First-principles data

D019 YAl3 (P63/mmc), -3.6% biaxial strain in the (0001) plane, other dimensions held by r2SCAN (remark: doubtful) => energy relative to the unstrained cell 30.52 meV/atom
Co4HfTaSi4 (Cmmm, no. 65), on the lattice of Co4HfZrSi4 by PBEsol => density of states within about 0.2 eV of the Fermi level 0.559 states/eV per atom
InAl4GaN6 (P3m1) by HSE06@PBE => calculated band gap 2.71 eV
Ag2CO3 (P21/m) by PBE => calculated band gap 0.53 eV; vs experimental value: band gap 2.5 eV (monoclinic)
L12 Ni3Ga by PBE => elastic constant C12 150.3 GPa, elastic constant C44 112.6 GPa, largest spin moment on one atom 0.275 μB, Poisson's ratio (Hill average) 0.313, longitudinal speed of sound in a polycrystal 5.632 km/s, transverse speed of sound in a polycrystal 2.939 km/s; vs experimental value: C12 123.2 GPa (rectangular parallelepiped resonance), C44 107.5 GPa (rectangular parallelepiped resonance)
GeGa4Te7 (P-3m1), -3% uniaxial strain along [1-100] by LDA => density of states within about 0.4 eV of the Fermi level 0.449 states/eV per atom
ZrMoPCl (Pmm2) by PBE+D3(BJ) => density 6.270 g/cm³, mean distance to the nearest neighbour 2.521 Å, lattice constant a 3.213 Å, lattice constant b 3.442 Å, lattice constant c 6.073 Å, mean distance from the Cl site to its 4 nearest neighbours 2.653 Å
Ga6AlP2As5 (R3m, no. 160), +2% uniaxial strain along [0001] by PBEsol => hole mass (harmonic mean over directions) 0.125 m_e, energy relative to the unstrained cell 3.545 meV/atom, uniaxial stress, positive in tension 2.698 GPa
BiInSe2Te (R3m, no. 160) by PBEsol+D3 => calculated smallest direct gap 1.048 eV
ZrNb3C4 (R-3m) by r2SCAN => volume 11.8 Å³ per atom
anatase TiO2 (I41/amd, no. 141), at 9 GPa by Buckingham (force field) => volume 10.8 Å³ per atom; vs experimental value: TiO2 (I41/amd) at ambient pressure: volume 11.36 Å³/atom (diffraction)
Ga3PSb2 (P3m1, no. 156), at 1.5 GPa by PET-OMat-S (machine-learned potential) => volume 26.1 Å³ per atom